First-principles data

DFT (PBE) run on beta-quartz GeO2 finished: calculated smallest direct gap = 3.072 eV; vs measured: GeO2 (rutile, P42/mnm): band gap = 4.68 eV (10 K, optical absorption)